First-principles data

formula & space group & case & theory & calculated band gap [eV] & measured \\
\hline
monoclinic In$_{2}$AlTeSe$_{2}$ & Cm & (001) biaxial strain, ε = -3% & PBEsol+D3(BJ) & 1.29 & - \\
tetragonal In$_{2}$TiFCl$_{4}$ & P4/mmm & - & DFT-r2SCAN & 0.21 & - \\
orthorhombic CoPt$_{5}$ & Cmmm & - & N12 & 0.00 & - \\
orthorhombic MgSc$_{5}$Ni$_{3}$Ag$_{3}$ & Imm2 & - & DFT-HSE06 & 0.00 & - \\
HfZrIr2Co2In2 & P-4m2 & -0.8% biaxial strain in the (001) plane & DFT (LDA) & 0.00 & - \\
Cd3MgS2Se2 & Cmmm & -0.5% uniaxial strain along [010] & M06 & 1.17 & - \\
orthorhombic PdPt$_{2}$AgO$_{6}$ & Cmmm & (001) biaxial strain, ε = +2.4% & PBEsol+DMFT & 0.00 & - \\
triclinic Y$_{2}$SnTe$_{4}$ & P1 & P1-type ordering & DFT-HSE06 & 1.05 & - \\
YAlTa2O8 & I-4 & - & DFT-HSE06 & 4.95 & - \\
N-Nb$_{2}$O$_{5}$ & - & - & r2SCAN+rVV10 & 2.11 & Nb2O5 (phase not stated): band gap = 3.4 eV (n-type) \\
Co3Si & Pm-3m & - & DFT-r2SCAN & 0.00 & Co3Si (phase not stated): band gap = 0 eV (metallic, no gap) \\
tetragonal LiAgCrO$_{4}$ & I$\bar{4}$ & - & SCAN0 & 4.06 & - \\
orthorhombic Cu$_{2}$TeS & Cmc2$_{1}$ & at the lattice parameters of Ag$_{2}$TeS & optPBE-vdW & 0.00 & - \\
orthorhombic PdAu$_{5}$Zn$_{4}$ & Cmmm & at the lattice parameters of PdAu$_{5}$Cu$_{4}$ & r2SCAN+rVV10 & 0.00 & - \\
tetragonal Zr$_{2}$AgNi$_{3}$In$_{2}$ & P$\bar{4}$m2 & +3% strain applied along the [001] axis & SOGGA11 & 0.00 & - \\
tetragonal Hf$_{3}$Te & I$\bar{4}$ & - & DFT (LDA) & 0.00 & - \\
monoclinic HfSi$_{3}$O$_{8}$ & C2/m & - & DFT-r2SCAN & 4.12 & - \\
rhombohedral Cs$_{3}$Rb$_{2}$CuSbAs & R3m & - & HLE17 & 1.37 & - \\
orthorhombic NbSn$_{2}$ & Fddd & +1.6% equibiaxial strain in (001), other strain components zero & SOGGA11 & 0.00 & unstrained NbSn2 (Fddd): band gap = 0 eV (a metal, no gap) \\
rhombohedral Ga$_{6}$AlSb$_{6}$As & R3m & P = 2 GPa & MS0 & 0.00 & - \\
CO2 & Pbcn & at 4.5 GPa & rVV10 & 6.47 & - \\
NaLiTa2O6 & R3 & R3 order with 46% unlike pairs & GW (G₀W₀@r2SCAN) & 6.86 & - \\
orthorhombic LuInS$_{3}$ & Cmc2$_{1}$ & at the lattice parameters of ScInS$_{3}$ & HSE06+D3(BJ) & 2.93 & - \\
tetragonal Mg$_{2}$SnS$_{4}$ & I$\bar{4}$2m & (100) biaxial strain, ε = +1.2% & B1WC & 3.58 & unstrained Mg2SnS4 (orthorhombic, Pnma): band gap = 2.05 eV (approximate) \\